Calculated properties

formula	symmetry	case	functional	remark	result	measured
RhAlO3	R3m	-	r2SCAN	-	bulk elastic modulus 244 GPa	-
Ti2Ge	I4/mmm	-	linear response in r²SCAN	-	EPC constant λ calculated with r2SCAN 0.75	-
Ba2HgB2O6	Pnnm	-	r²SCAN0, of the electrons alone, at long wavelengths	-	birefringence 0.175; refractive index 1.617	-
Ga4Se3	Pnnm	-	r²SCAN with independent particles and HSE06's gap	-	spread in the absorption edge across light polarizations 0.71 eV; ε∞ (IPA) 12.76; theoretical maximum solar cell efficiency for a film 500 nm thick 23.2 %; α at λ = 589 nm 16.58 per μm	-
Na2N	P4/nmm	-	r²SCAN+rVV10, harmonic	-	minimum r2SCAN phonon frequency at cell-doubling zone-boundary points (negative if imaginary) 12 1/cm; r2SCAN maximum zone-center phonon frequency without the nonanalytic correction 1806 1/cm; lowest Γ-point optical phonon frequency (r2SCAN, negative if imaginary) 26 1/cm; maximum phonon frequency (r2SCAN) 1806 1/cm	-
ScHf3B2BiS	P3m1	-	r2SCAN	-	mass density 9.86 g/cm^3; ΔE vs. competing phases 144 meV/atom; energy of cohesion 6.03 eV atom⁻¹; density of states at the Fermi energy 0.32 per eV per atom	-
BiHf3	I-4	-	r2SCAN	-	mass density 13.38 g/cm^3; ΔE vs. competing phases 4 meV/atom; energy of cohesion 5.55 eV atom⁻¹; density of states at the Fermi energy 0.60 per eV per atom	-
Pd3CuO4	Pnnm	temperature: 300	Boltzmann equation in PET-MAD, on a structure that the potential relaxed and DFT didn't	-	wave-like tunneling fraction of κL at 300 K from the Boltzmann transport equation with a machine learning potential 0.92 %; 4-phonon scattering normalised by total scattering for heat-transporting modes at 300 K (phonon Boltzmann equation, MLFF) 7.6 %; thermal-conductivity-weighted median phonon mean free path at 300 K from the BTE with a machine-learning interatomic potential 112.0 nm; κL along a at 300 K (MLIP, BTE) 35.16 W/(m·K); MLIP-based phonon thermal conductivity in the b direction at 300 K from Boltzmann transport theory 32.59 W/(m·K); c-axis lattice thermal conductivity at 300 K from the Boltzmann transport equation with a machine-learned potential 39.41 W/(m·K)	-
CuCdBeGaTe4	I-4	-	HSE06	-	computed band gap Eg 1.8 eV	-
Hf3SiO8	I-42m	-	r2SCAN	without LO-TO splitting	maximum zone-center phonon frequency (no LO-TO splitting) 856 1/cm	-
VYbCa3O5	Cm	-	r²SCAN+U	-	mean atomic volume 13 A^3/atom	-
ZnGa2GeN4	I-42m	temperature: 300	PBEsol	-	κL in the highest-conductivity direction (BTE, PBEsol, 300 K) 90.57 W/(m·K); average κL at 300 K without isotope scattering (PBEsol, phonon BTE) 97.72 W/(m·K); PBEsol-BTE ratio of four-phonon to total scattering for heat-transporting modes at T = 300 K 3.7 %; phonon mean free path at 50% cumulative lattice thermal conductivity at 300 K (BTE, PBEsol) 364.4 nm; a-axis lattice thermal conductivity at 300 K (BTE, PBEsol) 87.12 W/(m·K); b-axis lattice thermal conductivity κ_lat at 300 K (PBEsol, phonon BTE) 87.12 W/(m·K)	-
NiCoFe2	Fm-3m	-	r2SCAN	-	ΔHf -0.1 eV atom⁻¹	-
YOF	Pbca	-	r2SCAN	-	mean atomic volume 14 A^3/atom	YOF (R-3m): volume 13.10 Å³/atom (diffraction)
KAl3SnP4	P3m1	(0001) surface	r²SCAN+rVV10	may be polar	specific surface energy 0.7 J m-2	-
PtBe5Te6	P4_2/mmc	-	HSE06	-	computed direct band gap 1.78 eV	-
half-Heusler NiTiSb	-	-	r²SCAN+rVV10	-	mass density 7.42 g/cm^3; ΔE vs. competing phases 47 meV/atom; energy of cohesion 4.77 eV atom⁻¹; density of states at the Fermi energy 0.74 per eV per atom	-
Th2Te5(100) surface	C2/m	-	r²SCAN+D4	-	specific surface energy 0.1 J m-2	-
KGaTe2	C2/c	-	HSE06	-	computed direct band gap 2.12 eV	-
Ga3FeN4	Pmm2	carriers: holes	HSE06 with spin-orbit coupling where it matters, averaged at 300 K, over all directions	without spin-orbit coupling	avg. mh* at the HSE06 level 2.45 m0	-
ordered Ge0.125Si0.875O2	P3_121	-	r2SCAN	-	κ-weighted median phonon MFP (r2SCAN, BTE, 300 K) 17.3 nm; r2SCAN-BTE orientationally averaged lattice thermal conductivity at 300 K in the isotopically pure limit 3.68 W/(m·K); fractional four-phonon contribution to the inverse lifetime of heat-carrying phonons at 300 K from Boltzmann transport theory at the r2SCAN level 34.0 %	-
Sn3Zn2O8	C2/m	-	r²SCANh	-	computed band gap Eg 3.0 eV	-
Sr3(BO3)P	P63/mmc	(11-20) surface	r2SCAN	-	specific surface energy 0.8 J m-2	-
CdZn3Ni4Pd2Pt2O16	Pmm2	-	r²SCAN+U	-	highest magnetic moment on any atom 1.69 Bohr magnetons; μ_0M_s 0.00 T; energy by which FM order is favored over the best competing order -4 meV per magnetic atom	-
BiGaO3	R3c	-	r²SCAN, for one domain at 0 K	-	magnitude of the longitudinal piezoelectric coefficient d33 along c 16.6 pC/N	-
PaSi3(221) surface	Pm-3m	-	PBEsol	-	WF 3.9 eV	-
PbCsSb	P6_3mc	-	r²SCAN+rVV10	-	bulk elastic modulus 22 GPa	-
SnPrKTeSe2	P3m1	-	r²SCAN+rVV10	-	mass density 5.04 g/cm^3; ΔE vs. competing phases 48 meV/atom	-
GaGeAs(001) surface	P4_12_12	-	r2SCAN	-	specific surface energy 0.7 J m-2	-
Au3Cu2Ca	P6/mmm	-	PBEsol	-	bulk elastic modulus 117 GPa	-
Bi8AuPd3	R-3	-	r²SCAN+rVV10	-	mean atomic volume 26 A^3/atom	-
AlIn2Ag3O6	C2/m	-	r2SCAN	-	ΔHf -1.5 eV atom⁻¹	-